Simulation summary

r2SCAN predicts that cadmium cyanamide [R-3m, #166] has a cell volume per atom of 13.3 Å^3/atom. As measured, CdCN2 (R-3m) has a volume of 13.10 Å³/atom (diffraction).
HSE06 predicts that germanium disulfide [P3$_{1}$21, #152] ((0001) in-plane biaxial strain of -1.5%) (remark: without LO-TO splitting) has a highest Γ-point phonon frequency of 423 cm-1.